First-principles data

Crystal & Space group & System & Theory & Remark & Result & measured \\
\hline
SrPb$_3$Te$_4$ & Cmmm & - & DFT-HSE06 & - & calculated largest E$_g$ near the Fermi energy 1.444 eV; calculated energy separation between the highest filled and lowest empty states 1.444 eV & - \\
Tl$_3$Cu$_3$Ta$_2$S$_8$ & P1 & $\mathrm{As_{S}}$ defect (site 1 of 4), 1 of 16 replaced & DFT-HSE06 & - & calculated largest E$_g$ near the Fermi energy 1.622 eV; calculated energy separation between the highest filled and lowest empty states 0.990 eV; total spin magnetic moment of the cell 1 μB; largest local magnetic moment (spin contribution) 0.304 μB & - \\
MgCdZn$_8$Te$_{10}$ & P1 & - & r²SCAN+D3(BJ)-ATM & - & calculated largest E$_g$ near the Fermi energy 1.738 eV; calculated energy separation between the highest filled and lowest empty states 1.738 eV & - \\
In3GaAl2N6 & R3 & neutral Al-on-In antisite, 24-atom cell & DFT-r2SCAN & - & calculated largest E$_g$ near the Fermi energy 1.279 eV; calculated energy separation between the highest filled and lowest empty states 1.279 eV & - \\
In$_2$Al$_2$PAs$_3$ & P$\bar{4}$m2 & $\mathrm{Sn_{P}}$ defect, 1 of 4 replaced & PBEsol+D3(BJ) & doubtful & calculated largest E$_g$ near the Fermi energy 0.321 eV & - \\
TaNb$_3$O$_{10}$ & P1 & - & DFT-HSE06 & - & calculated largest E$_g$ near the Fermi energy 3.815 eV; calculated energy separation between the highest filled and lowest empty states 3.815 eV & - \\
AgBO2 & I-42d & - & r²SCAN+D3(BJ) & - & calculated largest E$_g$ near the Fermi energy 1.752 eV; calculated energy separation between the highest filled and lowest empty states 1.752 eV & - \\
orthorhombic InGaAl₂P₄ & P222₁ & - & DD-r²SCANH & - & calculated largest E$_g$ near the Fermi energy 2.394 eV; calculated energy separation between the highest filled and lowest empty states 2.394 eV & - \\
barium triselenide & Pc & neutral $\mathrm{v_{Se}}$ defect (site 1 of 3), 32 atoms per supercell & DFT-PBEsol & - & calculated largest E$_g$ near the Fermi energy 0.748 eV; calculated energy separation between the highest filled and lowest empty states 0.748 eV & undoped BaSe3 (P-421m): band gap = 1.6 eV (powder, optical absorption edge) \\
cadmium cyanamide & R$\bar{3}$m & $\mathrm{Ge_{C}}$ defect, 1 of 16 replaced & HSE12 & - & calculated largest E$_g$ near the Fermi energy 3.307 eV; calculated energy separation between the highest filled and lowest empty states 3.307 eV & - \\
MgZn$_3$SeTe$_3$ & R3m & neutral $\mathrm{Zn_{Te}}$ defect (site 3 of 3), 32 atoms per supercell & DFT-HSE06 & - & calculated largest E$_g$ near the Fermi energy 0.491 eV; calculated energy separation between the highest filled and lowest empty states 0.000 eV & - \\
Mg$_5$P$_8$ & C2/m & $\mathrm{Ca_{Mg}}$ defect (site 3 of 3), 1 of 10 replaced & HISS & - & calculated largest E$_g$ near the Fermi energy 1.664 eV; calculated energy separation between the highest filled and lowest empty states 1.664 eV & - \\
tetradymite-type Bi$_2$Se$_2$Te & - & $\mathrm{Ta_{Bi}}$ defect, 1 of 14 replaced & DD-r²SCANH & - & calculated largest E$_g$ near the Fermi energy 1.307 eV & undoped Bi2Se2Te (alloy, R-3m): band gap = 0.25 eV (ARPES at 10-80 K) \\
KCa2O6I & R3 & neutral Ca-on-I antisite, 40-atom cell & DD-r²SCANH & doubtful & calculated largest E$_g$ near the Fermi energy 2.528 eV & - \\
GaAl$_2$N$_2$P & P1 & $\mathrm{Sc_{Al}}$ defect (site 3 of 4), 1 of 8 replaced & TASK & - & calculated largest E$_g$ near the Fermi energy 1.168 eV; calculated energy separation between the highest filled and lowest empty states 1.168 eV & - \\
scrutinyite-type stannic oxide & - & $\mathrm{Y_{Sn}}$ defect, 1 of 8 replaced & DFT-PBEsol & - & calculated largest E$_g$ near the Fermi energy 1.580 eV; calculated energy separation between the highest filled and lowest empty states 0.000 eV & SnO2 (Pbcn): band gap = 3.74 eV (film, optical transmission) \\
MgIn$_2$HfO$_6$ & R3 & neutral $\mathrm{v_{O}}$ defect (site 1 of 2), 40 atoms per supercell & N12-SX & - & calculated largest E$_g$ near the Fermi energy 3.138 eV; calculated energy separation between the highest filled and lowest empty states 3.138 eV & - \\
KB2TaO6 & Pmn21 & - & DFT-r2SCAN & - & calculated largest E$_g$ near the Fermi energy 4.252 eV; calculated energy separation between the highest filled and lowest empty states 4.252 eV & - \\
SrCaTi$_2$O$_6$ & Pmc2$_1$ & $\mathrm{S_{O}}$ defect (site 4 of 4), 1 of 24 replaced & GW (G0W0 from PBEsol) & - & calculated largest E$_g$ near the Fermi energy 4.217 eV; calculated energy separation between the highest filled and lowest empty states 4.217 eV & - \\
petedunnite (CaZnSi2O6) & C2/c & - & DFT-HSE06 & - & calculated largest E$_g$ near the Fermi energy 6.149 eV; calculated energy separation between the highest filled and lowest empty states 6.149 eV & - \\
CuCd$_2$GaTe$_4$ & I$\bar{4}$2m & $\mathrm{Zn_{Cd}}$ defect, 1 of 8 replaced & DFT (LDA) & - & calculated largest E$_g$ near the Fermi energy 0.313 eV; calculated energy separation between the highest filled and lowest empty states 0.313 eV & - \\
MoSTe & Pnma & $\mathrm{Br_{S}}$ defect, 1 of 8 replaced & optB88-vdW & - & calculated largest E$_g$ near the Fermi energy 0.520 eV; calculated energy separation between the highest filled and lowest empty states 0.000 eV & - \\
InGa$_6$P$_7$ & R3 & - & TPSSh & - & calculated largest E$_g$ near the Fermi energy 2.218 eV; calculated energy separation between the highest filled and lowest empty states 2.218 eV & - \\
Sr2AuBiO6 & C2/m & Pb substituting for Sr, 1 in 10 & LC-ωPBE & - & calculated largest E$_g$ near the Fermi energy 7.769 eV; calculated energy separation between the highest filled and lowest empty states 7.769 eV & - \\